Computed values

At the DFT (LDA) level, Sb substituting for Sn in Ag6InSn [P4/mmm] (under +3% of biaxial strain in the (001) plane, 1 in 4) shows a lattice parameter along the a axis of 5.960 Å, a unit-cell edge length c of 3.957 Å, a ⟨d_NN⟩ (dopant site, 12-fold coordination) of 2.946 Å and a change in cell volume per atom of 0.182 %. According to DFT (r2SCAN), Al_Mg (site 2 of 2) in Cd1 Mg3 O4 [P4̄m2, no. 115] (1 in every 12 substituted) has a lattice parameter along the a axis of 3.309 Å, a unit-cell edge length c of 9.358 Å, a ⟨d_NN⟩ (dopant site, 4-fold coordination) of 1.799 Å and a change in cell volume per atom of -0.423 %. At the DFT (PBEsol) level, Cl3 P1 Y2 [P4/mmm, no. 123] shows a lattice parameter along the a axis of 5.471 Å, a unit-cell edge length c of 5.230 Å, a density of 3.342 g/cm³, a mean distance to the closest neighbouring atom of 2.655 Å and an average distance d_avg from Cl to the 2 nearest atoms of 2.655 Å. According to DFT (PBE), O_N (site 5 of 6) in Al5 Ga1 N6 [P3m1, no. 156] (1 in every 24 substituted) has a lattice parameter along the a axis of 3.150 Å, a unit-cell edge length c of 15.24 Å, a ⟨d_NN⟩ (dopant site, 4-fold coordination) of 1.965 Å and a change in cell volume per atom of 0.864 %. According to DFT (r2SCAN), 4H-germanium has a lattice parameter along the a axis of 4.005 Å and a unit-cell edge length c of 13.13 Å. In experiments on it, a = 3.99, c = 13.107 Å (4-layer polytype, powder X-ray diffraction refinement). At the DFT (r2SCAN) level, Ca1 F4 Zn1 [C2/c, no. 15] shows a lattice parameter along the a axis of 7.449 Å, a cell length b of 10.99 Å and a unit-cell edge length c of 5.267 Å. According to PBE+D3(BJ), Sb_W in S4 Ta1 W1 [P6̄m2, no. 187] (1 in every 4 substituted) has a lattice parameter along the a axis of 3.306 Å, a unit-cell edge length c of 11.92 Å, a ⟨d_NN⟩ (dopant site, 6-fold coordination) of 2.573 Å and a change in cell volume per atom of 3.979 %. According to DFT (PBEsol), Al2 Cu1 Ru1 [Amm2, no. 38] has a lattice parameter along the a axis of 3.027 Å, a cell length b of 5.953 Å and a unit-cell edge length c of 17.42 Å. According to DFT (PBE), C1 O8 Si2 Sn1 [C2, no. 5] has a lattice parameter along the a axis of 6.568 Å, a cell length b of 6.531 Å, a unit-cell edge length c of 7.128 Å, a density of 3.420 g/cm³, a mean distance to the closest neighbouring atom of 1.566 Å and an average distance d_avg from C to the 4 nearest atoms of 1.396 Å. At the DFT (PBE) level, Mg2CdZn3O6 [Cm] shows a lattice parameter along the a axis of 17.28 Å, a cell length b of 3.314 Å and a unit-cell edge length c of 5.771 Å. At the DFT (PBEsol) level, Hf2 O8 Ta1 Zr1 [Amm2, no. 38] shows a lattice parameter along the a axis of 3.565 Å, a cell length b of 7.136 Å and a unit-cell edge length c of 10.21 Å. At the rev-vdW-DF2 level, WMoSe2Te2 [P3m1] shows a lattice parameter along the a axis of 3.418 Å and a unit-cell edge length c of 13.55 Å.